Computed values

According to SCAN+rVV10, a neutral Y-on-Ca antisite in CaYAgIn (space group F-43m) (32-atom cell) has an electronic DOS in a window of about ±0.4 eV centered on the Fermi energy of 0.500 states/eV per atom. At the r²SCAN-L level, Te substituting for I in Na2TcI6 (space group R-3) (1 in 24) shows an electronic DOS in a window of about ±0.4 eV centered on the Fermi energy of 0.762 states/eV per atom. According to optB88-vdW, a neutral Zr vacancy (next to 4 C and 2 N) in ZrNbCN (space group Pmm2) (32-atom cell) has an electronic DOS in a window of about ±0.4 eV centered on the Fermi energy of 0.314 states/eV per atom. At the r²SCAN+SOC level, Ru substituting for V in V3Co (space group Pm-3n) (1 in 24) shows an electronic DOS in a window of about ±0.4 eV centered on the Fermi energy of 1.010 states/eV per atom. At the r²SCAN+D3(BJ) level, substitutional Nb on the Ta site (next to 6 Se) in monoclinic Ta2W2Se7Te (space group Pm) (25% Nb doping) shows an electronic DOS in a window of about ±0.4 eV centered on the Fermi energy of 0.424 states/eV per atom. At the r²SCAN+rVV10 level, a neutral missing Sn atom in tetragonal MnCo2Sn (space group P4/mmm) (supercell of 32 atoms) shows an electronic DOS in a window of about ±0.4 eV centered on the Fermi energy of 0.498 states/eV per atom, a spin polarisation near the Fermi level of -17.04 %, a net spin magnetization integrated over the cell of 50.29 μB and a maximum spin magnetic moment on a single atom of 3.644 μB. According to SCAN+rVV10, cubic TaCo2Al (space group Fm-3m) has an electronic DOS in a window of about ±0.4 eV centered on the Fermi energy of 0.205 states/eV per atom and a maximum spin magnetic moment on a single atom of 1.162 μB. When it is measured, the ordered moment is 0.75 μB (for Co). According to optB88-vdW, substitutional Rh on the Co site in hexagonal FeCoSi (space group P-62m) (sublattice concentration 1/9) has an electronic DOS in a window of about ±0.4 eV centered on the Fermi energy of 0.873 states/eV per atom, a spin polarisation near the Fermi level of -53.67 %, a net spin magnetization integrated over the cell of 24.66 μB and a maximum spin magnetic moment on a single atom of 2.284 μB. At the r²SCAN+D3(BJ) level, Ta2NbMoSe8 (space group Imm2) shows an electronic DOS in a window of about ±0.4 eV centered on the Fermi energy of 0.569 states/eV per atom. According to DFT (r2SCAN), a neutral missing La atom (14-fold site) in orthorhombic La5Pd2Ga (space group Fmmm) (supercell of 32 atoms) has an electronic DOS in a window of about ±0.4 eV centered on the Fermi energy of 1.025 states/eV per atom. At the DFT (LDA) level, substitutional In on the Ir site in cubic Mo3Ir (space group Pm-3n) (sublattice concentration 1/8) shows an electronic DOS in a window of about ±0.4 eV centered on the Fermi energy of 1.032 states/eV per atom. According to DFT (LDA), a neutral Be vacancy (site 3 of 3) in Be3Nb (space group R-3m) (48-atom cell) has an electronic DOS in a window of about ±0.4 eV centered on the Fermi energy of 0.387 states/eV per atom. At the r²SCAN+D3(BJ)-ATM level, tetragonal In9Sn2Bi (space group P4/mmm) shows an electronic DOS in a window of about ±0.4 eV centered on the Fermi energy of 0.479 states/eV per atom. At the DFT (r2SCAN) level, a neutral missing Ir atom (next to 4 Cu and 8 Ir) in monoclinic Ir3Cu (space group C2/m) (supercell of 36 atoms) shows an electronic DOS in a window of about ±0.4 eV centered on the Fermi energy of 0.926 states/eV per atom. According to DFT-PBEsol, tetragonal MgScIr4Ga2 (space group P4/mmm) has an electronic DOS in a window of about ±0.4 eV centered on the Fermi energy of 0.196 states/eV per atom, an isotropic shear modulus μ (Hill approximation) of 101.9 GPa, a Young's modulus (Voigt–Reuss–Hill average) of 263.4 GPa, a single-crystal elastic constant C11 of 356.4 GPa, a single-crystal elastic constant C12 of 121.2 GPa and a single-crystal elastic constant C13 of 158.0 GPa. According to hybrid DFT (HSE06), a neutral Au antisite on the Ga site (site 1 of 2) in orthorhombic V12AuGa3 (space group Pmmm) (supercell of 32 atoms) has an electronic DOS in a window of about ±0.4 eV centered on the Fermi energy of 0.845 states/eV per atom.